Computed values

crystal	symmetry	system	theory	remark	result	experiment
La3In3ZrTe8	R-3m	on the lattice of Y3In3ZrTe8	DFT-PBEsol	-	electronic DOS in a window of about ±0.4 eV centered on the Fermi energy 0.196 states/eV per atom; G_Hill 23.15 GPa; E_Hill 56.61 GPa; elastic constant C11 59.92 GPa; elastic constant C12 14.74 GPa; elastic constant C13 23.23 GPa	-
Pt2Ag	Cmmm	-	MN12-L	-	electronic DOS in a window of about ±0.4 eV centered on the Fermi energy 0.875 states/eV per atom	-
Zr5Se8Te2	P3m1	-	DFT (LDA)	-	electronic DOS in a window of about ±0.4 eV centered on the Fermi energy 0.229 states/eV per atom	-
Rh2Pt4In7Sn	Pm	-	HSE12	-	electronic DOS in a window of about ±0.4 eV centered on the Fermi energy 0.367 states/eV per atom	-
Fe5Co6In	Immm	(001) plane strained biaxially by +0.8%	DFT-HSE06	-	electronic DOS in a window of about ±0.4 eV centered on the Fermi energy 0.160 states/eV per atom; DOS spin polarization near E_F 42.92 %; highest spin moment of any atom 3.265 Bohr magnetons	-
Ta2OsIr2NiZn2	C222	C222 order	DFT-r2SCAN	-	electronic DOS in a window of about ±0.4 eV centered on the Fermi energy 0.387 states/eV per atom	-
Al5Ga3N6Sb2	Cm	-	DFT-r2SCAN	-	electronic DOS in a window of about ±0.4 eV centered on the Fermi energy 0.144 states/eV per atom	-
MnRu8Pt2Pd	Amm2	lattice fixed to that of MnFe8Pt2Pd	DFT-r2SCAN	-	electronic DOS in a window of about ±0.4 eV centered on the Fermi energy 0.992 states/eV per atom; DOS spin polarization near E_F -0.92 %; highest spin moment of any atom 3.599 Bohr magnetons	-
MgV3Fe8	R3m	-	BEEF-vdW	doubtful	electronic DOS in a window of about ±0.4 eV centered on the Fermi energy 1.068 states/eV per atom; DOS spin polarization near E_F -19.97 %; highest spin moment of any atom 2.042 Bohr magnetons	-
CrTe3Se8	P-3m1	-	TM	-	electronic DOS in a window of about ±0.4 eV centered on the Fermi energy 0.377 states/eV per atom; DOS spin polarization near E_F 42.19 %; highest spin moment of any atom 2.719 Bohr magnetons	-
Co4FePtNi12	P-1	+2% uniaxial deformation along [100], cell otherwise fixed	DFT-PBEsol	-	electronic DOS in a window of about ±0.4 eV centered on the Fermi energy 1.238 states/eV per atom; DOS spin polarization near E_F -64.67 %; highest spin moment of any atom 2.754 Bohr magnetons; strain-induced change in total energy 5.288 meV atom⁻¹; uniaxial stress σ (positive in tension) 7.532 GPa	-
Lu8AsP3Sb4	I4/mmm	lattice fixed to that of Sc8AsP3Sb4	r²SCAN+SOC	-	electronic DOS in a window of about ±0.4 eV centered on the Fermi energy 0.109 states/eV per atom	-
Cr5B3	I4/mcm	+3.38% shear strain between [001] and [100]	DFT-PBEsol	-	electronic DOS in a window of about ±0.4 eV centered on the Fermi energy 0.796 states/eV per atom; strain-induced change in total energy 7.190 meV atom⁻¹; shear stress 7.574 GPa	-
C14 TaCo2	P63/mmc	under uniaxial strain of +3% in the [11-20] direction	DFT (LDA)	-	electronic DOS in a window of about ±0.4 eV centered on the Fermi energy 1.454 states/eV per atom	-
tetragonal bilayer Ruddlesden–Popper La3Ni2O7	-	-	r²SCAN-L	-	electronic DOS in a window of about ±0.4 eV centered on the Fermi energy 0.163 states/eV per atom; DOS spin polarization near E_F 26.48 %; highest spin moment of any atom 1.248 Bohr magnetons	La3Ni2O7 (Cmcm): ordered moment 0.66 μB (powder, for Ni, 4 K, muon spin rotation)
In6PBi2Sb3	Cm	-	vdW-DF-cx	-	electronic DOS in a window of about ±0.4 eV centered on the Fermi energy 0.101 states/eV per atom	-
LaRu12B6	R-3m	-	DFT-r2SCAN	-	electronic DOS in a window of about ±0.4 eV centered on the Fermi energy 0.708 states/eV per atom	-
SbS	P-3m1	lattice fixed to that of BiS	DFT (LDA)	-	electronic DOS in a window of about ±0.4 eV centered on the Fermi energy 0.151 states/eV per atom	-
FeNi2B	Pnma	(001) plane strained biaxially by +1%	DFT-PBEsol	-	electronic DOS in a window of about ±0.4 eV centered on the Fermi energy 0.792 states/eV per atom; DOS spin polarization near E_F -48.76 %; highest spin moment of any atom 2.302 Bohr magnetons; strain-induced change in total energy 2.043 meV atom⁻¹; direction-averaged in-plane stress σ_ip (positive for tension) 3.596 GPa	-
Pt3ZnPbSb	Cm	-	DFT-r2SCAN	-	electronic DOS in a window of about ±0.4 eV centered on the Fermi energy 0.348 states/eV per atom; energy per atom referenced to the Amm2 atomic arrangement -8.968 meV atom⁻¹	-
Ba3Cu6SiGe2	C2/c	-	HSEsol	-	electronic DOS in a window of about ±0.4 eV centered on the Fermi energy 0.327 states/eV per atom	-
NbSTe	Cm	6 GPa	optB86b-vdW	doubtful: the average over energy may be far from the value at the Fermi level itself, and can even change the other way	electronic DOS in a window of about ±0.4 eV centered on the Fermi energy 0.693 states/eV per atom	-
V8O15	P-1	under uniaxial strain of +0.75% in the [010] direction	DFT-r2SCAN	-	electronic DOS in a window of about ±0.4 eV centered on the Fermi energy 0.400 states/eV per atom; DOS spin polarization near E_F 99.82 %; highest spin moment of any atom 1.209 Bohr magnetons; strain-induced change in total energy 0.436 meV atom⁻¹; uniaxial stress σ (positive in tension) 2.149 GPa	-
ZrRu6Si5	Cmmm	-	HSE03	-	electronic DOS in a window of about ±0.4 eV centered on the Fermi energy 0.147 states/eV per atom	-